{"compound": "hexagonal WTiRu6", "space_group": "P-6m2, #187", "method": "r2SCAN+D3(BJ)+SOC", "density of states N(E) averaged over approximately EF ± 0.2 eV [states/eV per atom]": 1.137}
{"compound": "rhombohedral LiYSe2", "space_group": "R3m, #160", "method": "HSE06", "conduction-band effective mass [m_e]": 0.63}
{"compound": "Nb4Ru3Al", "space_group": "P4/mmm", "method": "PBEsol", "C33 [GPa]": 261.7, "C44 [GPa]": 66.91, "Voigt-Reuss-Hill Poisson ratio ν_VRH": 0.362, "speed of sound (longitudinal, polycrystalline) [km/s]": 5.498, "transverse sound velocity vt of the polycrystalline aggregate [km/s]": 2.556, "Debye temperature (elastic) [K]": 341.4}
{"compound": "HP3-SiS2", "method": "PET-OMAD-S (machine-learned potential)", "C44 [GPa]": 30.77, "Voigt-Reuss-Hill Poisson ratio ν_VRH": 0.241, "speed of sound (longitudinal, polycrystalline) [km/s]": 4.315, "transverse sound velocity vt of the polycrystalline aggregate [km/s]": 2.522, "Debye temperature (elastic) [K]": 298.2}
{"compound": "orthorhombic HfAgGa", "space_group": "Amm2, #38", "method": "WC", "density of states N(E) averaged over approximately EF ± 0.4 eV [states/eV per atom]": 0.547}
{"compound": "cubic MgSc2Zn", "space_group": "Fm-3m, #225", "method": "TPSS", "density of states N(E) averaged over approximately EF ± 0.2 eV [states/eV per atom]": 1.017, "Fermi-surface average of vF [10⁵ m/s]": 2.556}
{"compound": "tetragonal ScNbGe", "space_group": "P4/nmm, #129", "method": "PBEsol", "wavenumber of the lowest-lying optical phonon at the Brillouin zone centre (negative if imaginary) [cm^-1]": 123.3}
{"compound": "rock-salt ScS", "space_group": "Fm-3m, #225", "system": "uniaxial strain ε = +2.4% along [110]", "method": "LDA", "remark": "without LO-TO splitting", "highest phonon wavenumber at q = 0 (without LO–TO splitting) [cm^-1]": 344}
{"compound": "orthorhombic Zr3PdPt2Zn3In3", "space_group": "Imm2, #44", "system": "pressurized to 5 GPa", "method": "r²SCAN", "wavenumber of the lowest-lying optical phonon at the Brillouin zone centre (negative if imaginary) [cm^-1]": 36.64}
{"compound": "monoclinic YNbO4", "space_group": "P2/c, #13", "system": "pressurized to 7.5 GPa", "method": "r2SCAN+D3(BJ)", "static dielectric constant": 16}
{"compound": "monoclinic Pt3TeS2Se3", "space_group": "Cm, #8", "method": "r²SCAN", "remark": "doubtful: it includes the strain energy of another functional's geometry", "heat of formation [eV atom⁻¹]": -0.4}
{"compound": "monoclinic InGa2AlAs4", "space_group": "Cm, #8", "system": "at the lattice parameters of InGa2AlP4", "method": "PBEsol", "remark": "doubtful", "static dielectric constant": 13}
{"compound": "chalcopyrite CuGaS2", "system": "uniaxial strain ε = -1% along [110]", "measured": "unstrained CuGaS2 (chalcopyrite, I-42d): band gap 2.4 eV", "method": "LDA", "calculated VBM–CBM gap [eV]": 1.0}
{"compound": "rhombohedral CaBi2HfO6", "space_group": "R3, #146", "system": "ε_biax = -3.6% in the (0001) plane, all other strains zero", "method": "MN15", "calculated VBM–CBM gap [eV]": 5.9}
{"compound": "ZrPd5Ga", "space_group": "P4/mmm", "method": "optB88-vdW", "calculated VBM–CBM gap [eV]": 0.0}
{"compound": "rhombohedral Pb2Zn3Se3Te2", "space_group": "R3m, #160", "method": "optB88-vdW", "calculated direct band gap [eV]": 0.409}